Within r²SCAN, Ir₅Nb₄ in I4/mmm (remark: doubtful: the cell's symmetry or starting geometry may have kept it from a lower structure) is found to have a ΔEf of -0.55 eV/atom.
Within LDA, a Si(P) center in HgNaPO₄ in Cmcm (1 in every 4 substituted) is found to have a total spin magnetic moment of the cell of 0.996 μB and a max. atomic spin moment ms of 0.234 μB.
An As(Te) center (site 2 of 3) in Pt₃HfSe₅Te₃ in P3m1 (1 in every 9 substituted) was studied in r2SCAN+D3(BJ), where its ΔE_sub equals 0.58 eV.
Within HSE06, AgAuK₂O₄ in Pm is found to have a cell parameter a of 5.921 Å, a lattice constant b of 4.368 Å and a c-axis length of 12.06 Å.
When undoped Cu2ZnGeS4 (I-4) is measured, the band gap is 2.25 eV (single crystal, spectroscopic ellipsometry at room temperature). Co substituting for Ge in kesterite Cu2ZnGeS4 in I-4 (1 in 5) was studied in HSE06, where its calculated largest spacing between adjacent energy levels near the Fermi level equals 1.569 eV, its calculated HOMO-LUMO gap equals 0.000 eV, its total spin magnetic moment of the cell equals 1 μB and its max. atomic spin moment ms equals 2.309 μB.
Within PBEsol+DMFT, a Ta(Ti) center in C15 Cr₂Ti (1 in every 8 substituted) is found to have a largest long-lived d-shell local moment in the paramagnetic state of 0.121 μB and a highest instantaneous on-site magnetic moment of the d electrons of 1.989 μB.
Within TASK, Mg5Pt4Zn4 in P-1 is found to have a D(E) averaged from about 0.4 eV below to about 0.4 eV above EF of 0.263 states/eV per atom.
Within HSE06, SnHgSr in P6₃mc is found to have a calculated band-gap energy of 0.00 eV.
ZnNi₃Ca₂Si₄ in C222 was studied in PBEsol, where its D(E) averaged from about 0.4 eV below to about 0.4 eV above EF equals 0.441 states/eV per atom.
When Zn2SiO4 (R-3) is measured, the formation enthalpy is -1644 kJ/mol. Zn₂SiO₄ phase II was studied in r²SCAN, where its ΔEf equals -2.28 eV/atom.
Sn₂Ni₃CuAu in Cm was studied in r²SCAN, where its D(E) averaged from about 0.2 eV below to about 0.2 eV above EF equals 0.587 states/eV per atom.
Within r2SCAN+rVV10+SOC, a Ca(La) center in Sn₃La₄ in I4̄3d (dopant: Ca, 12.5%) is found to have a D(E) averaged from about 0.4 eV below to about 0.4 eV above EF of 0.615 states/eV per atom.
Within rVV10, a Ta(Pb) center in PbO in P4/nmm (dopant: Ta, 12.5%) is found to have a cell parameter a of 4.091 Å, a c-axis length of 4.849 Å, a doped-site bond distance d_avg, averaged over the 4 nearest neighbours of 1.963 Å and a volumetric strain based on volume per atom of -2.383 %.
A slab model of the (110) surface of BiCuCa (≈9 Å thick, Ca → Mg substitution at the outermost Ca sites) was studied in PBEsol, where its average nearest-neighbour interatomic distance equals 2.719 Å, its z_max − z_min of the atomic positions equals 7.391 Å and its nearest-neighbour separation between a substitutional atom and the host film equals 2.706 Å.
Within HSE06, the (001) surface plane of CrInO₃ in Pnma (film 7.7 angstroms in thickness) (remark: not the ground state) is found to have an E_surf of 1.61 J/m^2.
Rh₂Zr in Pnma was studied in vdW-DF-cx (remark: doubtful: it includes the strain energy of another functional's geometry), where its ΔEf equals -0.74 eV/atom.
Within N12-SX, SnTi₂ZrS₈ in P2/m is found to have a calculated largest spacing between adjacent energy levels near the Fermi level of 0.758 eV and a calculated HOMO-LUMO gap of 0.758 eV.
Within PBEsol, a Ni(Cu) center (next to 3 Ag and 9 Cu) in Cu₃AgCo₂ in P3m1 (dopant: Ni, 16.7%) is found to have a D(E) averaged from about 0.4 eV below to about 0.4 eV above EF of 0.685 states/eV per atom, a spin polarisation of the electronic states near the Fermi level of -38.01 %, a total spin magnetic moment of the cell of 6.538 μB and a max. atomic spin moment ms of 1.680 μB.
A Re(In) center in tetragonal InAgS₂ (1 in every 8 substituted) was studied in PBEsol, where its ΔE_sub equals 2.88 eV.
GaAlRu₄La₄ in C2 was studied in r2SCAN+SOC, where its ΔEf equals -0.44 eV/atom.
Within SevenNet-0 (machine-learned potential), the (001) surface plane of PtVB in Cmcm (film 4.4 angstroms in thickness) is found to have an E_surf of 2.60 J/m^2.
SrCaGe in P4/nmm was studied in DD-PBE0, where its calculated largest spacing between adjacent energy levels near the Fermi level equals 0.718 eV and its calculated HOMO-LUMO gap equals 0.718 eV.
Mo₅Nb₆Ge in Immm was studied in PET-OMat-S (machine-learned potential) (remark: without LO-TO splitting), where its highest Γ-point phonon frequency equals 245 cm⁻¹.
Within HSE06, the (101̄0) surface plane of Al₃Pd₂IrY₃ in P6̄2m (film 18.1 angstroms in thickness) is found to have a work function of 2.96 eV.